Computed values

MS2 run on InGa4P5 [R3m] finished: calculated band gap Eg = 1.6 eV
r2SCAN+D3(BJ) run on V2S3Se [Pm], on the lattice of Mo2S3Se finished: mean nearest-neighbour distance = 2.372 Å, average distance from the V site to its 6 nearest neighbors = 2.386 Å
WC run on SrCaSc4O8 [F-43m], +2.25% biaxial strain in the (110) plane finished: calculated band gap Eg = 3.6 eV
PBEsol run on PbLaZnNbO6 [R3] finished: average volume per atom = 13 Å³/atom
PBEsol+SOC run on CuAl2-type FeGe2 finished: magnetic moment = 0.4 Bohr magnetons per atom
HSE06 run on In5N3As2 [R-3m] finished: average volume per atom = 16 Å³/atom
PBEsol run on Al3BN4 [R3m] finished: calculated density = 3.270 g/cc, mean nearest-neighbour distance = 1.764 Å, lattice parameter a = 2.983 Å, cell parameter along the c axis = 29.21 Å, average distance from the N site to the atoms in its nearest-neighbour shell = 1.822 Å
PBEsol run on InVO4 [Cmcm] finished: softest optical mode frequency at q = 0 (negative if unstable) = 101.8 cm⁻¹
PBEsol run on Cs2SrCl4 [I4/mmm] finished: ΔHf = -2.3 eV atom⁻¹
WC run on spinel Si3N4, +1% equibiaxial strain in (111) finished: calculated band gap Eg = 3.1 eV; vs experiment: unstrained Si3N4 (c (cubic), Fd-3m): band gap 4.8 eV
vdW-DF-C09 run on SrCaSb [I4/mmm], at 2 GPa (remark: without LO-TO splitting) finished: highest phonon wavenumber at q = 0 (without LO–TO splitting) = 226 cm⁻¹
PET-OMat-S (machine-learned potential) run on MgZrIrIn [F-43m], +3% equibiaxial strain in (001) finished: E(ε) − E(0) = 10.87 meV per atom, average in-plane stress (tensile positive) = 3.337 GPa
r2SCAN+D3(BJ) run on BSF [R3m], using the BSeF cell parameters finished: mean nearest-neighbour distance = 1.578 Å, average distance from the S site to its 3 nearest neighbors = 2.050 Å
HSE06+D3(BJ) run on InTe [C2/m] (remark: without LO-TO splitting) finished: highest phonon wavenumber at q = 0 (without LO–TO splitting) = 215 cm⁻¹
r2SCAN run on Er2ScInO [P4/mmm] finished: ΔHf = -1.8 eV atom⁻¹
PBEsol run on BaMgSO [Cmcm] finished: calculated density = 4.388 g/cc, mean nearest-neighbour distance = 2.305 Å, lattice parameter a = 4.068 Å, b-axis lattice constant = 12.80 Å, cell parameter along the c axis = 6.098 Å, average distance from the Mg site to its 2 nearest neighbors = 1.939 Å
PBEsol run on CaMg2P2 [P-3m1], under uniaxial strain of -2.4% in the [0001] direction finished: calculated band gap Eg = 1.1 eV
r2SCAN run on Al5PAs3Sb [Imm2] (remark: doubtful) finished: hole effective mass (harmonic mean over directions) = 0.298 mₑ
r2SCAN run on Mo2W5 [R-3m], using the Ti2W5 cell parameters finished: ρ(300 K) = 6 μΩ·cm
PBEsol+SOC run on Pt2CuAl4 [P4/mmm] finished: mean density of states in a window of roughly ±0.2 eV centred on EF = 0.301 states/eV per atom
r2SCAN-L run on BaSbH [R3m] finished: average volume per atom = 30 Å³/atom
r2SCAN run on MgZn3Zr4Rh4 [I4mm], under uniaxial strain of -2.4% in the [001] direction (remark: without LO-TO splitting) finished: highest phonon wavenumber at q = 0 (without LO–TO splitting) = 329 cm⁻¹
SevenNet-0 (machine-learned potential) run on AgCu2GaO4 [I-42m] finished: ΔHf = -0.8 eV atom⁻¹
PBEsol run on C40 CrSi2 [P6222] (remark: without LO-TO splitting) finished: highest phonon wavenumber at q = 0 (without LO–TO splitting) = 483 cm⁻¹; vs experiment: highest zone-centre phonon 456 cm⁻¹ (single crystal, 295 K, circularly polarised Raman)
PET-OMAD-S (machine-learned potential) run on C11b FeAl2 finished: average volume per atom = 12 Å³/atom
optB88-vdW run on GaAlAsSb [R3m], -2% biaxial strain in the (0001) plane finished: E(ε) − E(0) = 8.065 meV per atom, average in-plane stress (tensile positive) = -2.453 GPa
LDA run on CuGaCl4 [I-4] (remark: doubtful: it relaxed to a cell whose proportions differ from the given one's by over 8%) finished: hole effective mass (harmonic mean over directions) = 3.092 mₑ
HSE06 run on Cu3GaS4 [I-42m] finished: softest optical mode frequency at q = 0 (negative if unstable) = 93.61 cm⁻¹
SevenNet-0 (machine-learned potential) run on YbWF6 [Fm-3m] finished: average volume per atom = 19 Å³/atom
r2SCAN run on K2Ba2BiSb [P-4m2] (remark: without LO-TO splitting) finished: highest phonon wavenumber at q = 0 (without LO–TO splitting) = 128 cm⁻¹
HSE06 run on PdAuZn [Cm] finished: calculated band gap Eg = 0.0 eV
r2SCAN run on TiSiN2O [Cc] finished: B0 = 112 GPa